DFT results

CrB-type ZrNi, (010)-oriented surface, 20.0 Å film by PBE → work function Φ 3.61 eV
FeSb2, film, in (010) orientation,, about 13 Å thick, with Sn for the outermost Sb by r²SCAN → net magnetization 0.39 μB/atom
CsMgCl3 (space group P63/mmc), (10-10) surface, 18.7 Å film by LDA → surface energy 0.20 J m-2
WIrO4 (space group Cmmm), neutral Ir-on-W antisite, 24-atom cell, from the pure elements by PBE (remark: doubtful: it includes the strain energy of another functional's geometry) → E_form 3.30 eV
MgZnO2 (space group No. 160), (11-20)-oriented surface, 9.7 Å film by PBEsol → surface energy 1.24 J m-2
W4Mo (space group No. 69), (010)-oriented surface, 6.7 Å film by PBEsol → average DOS within approximately ±0.2 eV of the Fermi level 0.919 states/eV per atom
Al3P2As (space group No. 31), (100)-oriented surface, 7.9 Å film by RPBE → E_vac − E_CBM 4.20 eV
GaAl2PAs2 (space group No. 156), (11-20)-oriented surface, 4.0 Å film by HSE06@PBE → calculated E_g 2.60 eV
NbSiC2 (space group No. 156), neutral V_{Nb} defect (site 1 of 3), 48-atom cell, from the pure elements by LDA (remark: doubtful: it includes the strain energy of another functional's geometry) → E_form 4.75 eV
AlGaMgO4 (space group No. 160), neutral Li_{i} defect, 28-atom cell, from the pure elements by LDA (remark: doubtful: it includes the strain energy of another functional's geometry) → E_form 0.99 eV
cubic diamond (C), Ge_{C} defect, 1 in 54 by PET-OMat-S (machine-learned potential) → substitutional energy 6.68 eV
hexagonal Na3P by PBE → enthalpy of formation -0.36 eV/atom [experiment: formation enthalpy = -32 kcal/mol (Na3As type)]
PdPt2Ni (space group No. 47), (110)-oriented surface, 6.7 Å film by PBE → average nearest-neighbour interatomic distance 2.663 Å, extent of the slab's atomic coordinates along the surface normal 4.659 Å, min. internuclear distance 2.615 Å
NbW2CN2 (space group No. 187), Bi_{W} defect, under -2.4% of biaxial strain in the (0001) plane (on the ordered crystal's own axes), 1 in 8 by PBE (remark: doubtful: it includes the strain energy of another functional's geometry) → substitutional energy 7.90 eV
BaAg2As2 (space group I4/mmm) by PBEsol → enthalpy of formation -0.50 eV/atom
Be2BrCl3 (space group No. 8) by r2SCAN+D3(BJ) → theoretical density 2.458 g/cm^3, average nearest-neighbour interatomic distance 2.053 Å, unit-cell edge length a 11.20 Å, cell length b 5.277 Å, c-axis lattice parameter 5.255 Å, β (conventional cell) 117.3 deg
Sn3SiO8 (space group No. 65), Cl_{O} defect (next to 1 Si and 2 Sn), 1 in 16 by LDA (remark: doubtful: it includes the strain energy of another functional's geometry) → substitutional energy 4.47 eV
SnSi3 (space group No. 166), neutral V_{Si} defect (next to 1 Si and 3 Sn), 32-atom cell, Sn-rich by r²SCAN → E_form 1.74 eV
CoNiCu (space group No. 107), (110)-oriented surface, 8.8 Å film by r²SCAN → work function Φ 4.59 eV
IrMoO5 (space group No. 38), (110)-oriented surface, 4.1 Å film by PBE → work function Φ 6.35 eV
Al3PAs2 (space group No. 119), (100)-oriented surface, 4.0 Å film by revPBE → E_vac − E_VBM 5.64 eV
Bi2O2Se (space group No. 139), (100)-oriented surface, 7.7 Å film by r²SCAN → E_vac − E_VBM 4.99 eV [experiment: Bi2O2Se (I4/mmm): ionisation energy = 5.1 eV (n-type, valence band level)]
NiPdGe2 (space group Pmn21), (100) surface, 5.3 Å film by PBE → surface energy 1.10 J m-2
PtZnAl4, film, in (100) orientation,, about 9 Å thick, with Tl for the outermost Al by PBE → average DOS within approximately ±0.2 eV of the Fermi level 0.449 states/eV per atom
cubic CaTiO3 (space group No. 221) by MACE-MPA-0+D3(BJ) (machine-learned potential) → Voigt–Reuss–Hill shear modulus 104.3 GPa, modulus of elasticity (Hill average) 263.8 GPa, elastic stiffness c11 352.4 GPa, elastic stiffness c12 103.7 GPa, elastic stiffness c44 92.71 GPa [experiment: CaTiO3 (Pnma): shear modulus = 106 GPa (ultrasonic interferometry)]
SrFePdGe2 (space group I-4m2), (100) surface, 6.4 Å film by MACE-MPA-0 (machine-learned potential) → surface energy 1.02 J m-2
AuAg (space group R-3m), (11-20) surface, 8.8 Å film by PBE → average DOS within approximately ±0.2 eV of the Fermi level 0.325 states/eV per atom
TaMoN2 (space group No. 25), O_{N} defect (next to 2 Mo and 4 Ta), 12.5% O by r²SCAN → unit-cell edge length a 2.882 Å, cell length b 2.898 Å, c-axis lattice parameter 5.077 Å, ⟨d_NN⟩ (dopant site, 6-fold coordination) 2.276 Å, change in average atomic volume 1.172 %
GaAl3N4 (space group No. 166), neutral O_{i} defect, 32-atom cell, from the pure elements by r²SCAN (remark: doubtful: it includes the strain energy of another functional's geometry) → E_form 1.42 eV
WSeTe (space group No. 186), 2D slab, 1 layer by PBE+D3(BJ) → energy of cleavage 0.64 J m-2
ZrTiO4 (space group No. 119), neutral Ti_{Zr} defect, 30-atom cell, from the pure elements by LAK (remark: doubtful: it includes the strain energy of another functional's geometry) → E_form 1.12 eV
orthorhombic GeS by PBE0@PBE → calculated E_g 2.26 eV [experiment: band gap = 1.77 eV (298 K)]